anti-CdCl2-type dicesium oxide, external pressure of 1.5 GPa
functional: PET-OMAD-S (machine-learned potential)
remark: without LO-TO splitting
highest phonon wavenumber at q = 0 (without LO–TO splitting): 287 1/cm

rock-salt CsF (Fm-3m)
functional: DFT-PBE
remark: without LO-TO splitting
highest phonon wavenumber at q = 0 (without LO–TO splitting): 99 1/cm
measured: CsF (Fm-3m): highest zone-centre phonon = 127 cm⁻¹ (film, far-infrared transmission)

CaCu5 (P6/mmm), on the lattice of SrCu5
functional: PET-OMAD-S (machine-learned potential)
remark: without LO-TO splitting
highest phonon wavenumber at q = 0 (without LO–TO splitting): 243 1/cm

α-AuTi
functional: DFT-PBEsol
remark: without LO-TO splitting
highest phonon wavenumber at q = 0 (without LO–TO splitting): 289 1/cm

wurtzite zinc monosulfide (P6<sub>3</sub>mc), biaxial ε<sub>∥</sub> = +3%, (0001) plane
functional: DFT-PBEsol
remark: without LO-TO splitting
highest phonon wavenumber at q = 0 (without LO–TO splitting): 330 1/cm
measured: unstrained ZnS (F-43m): highest zone-centre phonon = 277.5 cm⁻¹ (16 K, Raman scattering)

KH (Fm-3m)
functional: DFT-PBEsol
remark: without LO-TO splitting
highest phonon wavenumber at q = 0 (without LO–TO splitting): 481 1/cm

ZnBa (Pm-3m)
functional: DFT-PBEsol
remark: without LO-TO splitting
highest phonon wavenumber at q = 0 (without LO–TO splitting): 108 1/cm

MoWC (R3m)
functional: DFT-r2SCAN
remark: without LO-TO splitting
highest phonon wavenumber at q = 0 (without LO–TO splitting): 654 1/cm

L12 Rh<sub>3</sub>Ti
functional: DFT-PBE
remark: without LO-TO splitting
highest phonon wavenumber at q = 0 (without LO–TO splitting): 212 1/cm

AlNbWC (P-6m2)
functional: DFT-PBEsol
remark: without LO-TO splitting
highest phonon wavenumber at q = 0 (without LO–TO splitting): 672 1/cm

B<sub>2</sub>AsSb (P-4m2), biaxial ε<sub>∥</sub> = +2.4%, (001) plane
functional: DFT-PBEsol
remark: without LO-TO splitting
highest phonon wavenumber at q = 0 (without LO–TO splitting): 644 1/cm

Ni<sub>3</sub>Mg<sub>2</sub>N (R-3m)
functional: DFT-PBEsol
remark: without LO-TO splitting
highest phonon wavenumber at q = 0 (without LO–TO splitting): 427 1/cm

Zr3Hf (Pm-3m)
functional: DFT-r2SCAN
remark: without LO-TO splitting
highest phonon wavenumber at q = 0 (without LO–TO splitting): 171 1/cm

2H-carborundum (P6<sub>3</sub>mc), under biaxial strain of -2.25% in the (10-10) plane, other dimensions fixed
functional: PET-OMat-S+D3(BJ) (machine-learned potential)
remark: without LO-TO splitting
highest phonon wavenumber at q = 0 (without LO–TO splitting): 883 1/cm
measured: unstrained SiC (3-layer polytype, F-43m): highest zone-centre phonon = 795 cm⁻¹ (Raman)

Ga3AlP4 (P-4m2)
functional: DFT-PBEsol
remark: without LO-TO splitting
highest phonon wavenumber at q = 0 (without LO–TO splitting): 452 1/cm

AlBP2 (R3m), +0.8% uniaxial strain along [0001]
functional: DFT-PBEsol
remark: without LO-TO splitting
highest phonon wavenumber at q = 0 (without LO–TO splitting): 698 1/cm